La2SbO2 (I4/mmm): theory against experiment

Lattice constant a
- calculated, r2SCAN: 4.05 Å
- calculated, PBEsol: 4.005 Å
- expt.: 4.067 Å (anti-ThCr2Si2 type tetragonal, powder)

Lattice constant c
- calculated, r2SCAN: 14.03 Å
- calculated, PBEsol: 13.86 Å
- expt.: 13.705 Å (anti-ThCr2Si2 type tetragonal, powder)